B1 lithium fluoride, uniaxial strain ∥ [001]: -1%; MACE-MPA-0 (machine-learned potential); mean atomic volume 8.6 Å3/atom; vs observed: unstrained LiF (Fm-3m): volume 8.17 Å³/atom (diffraction)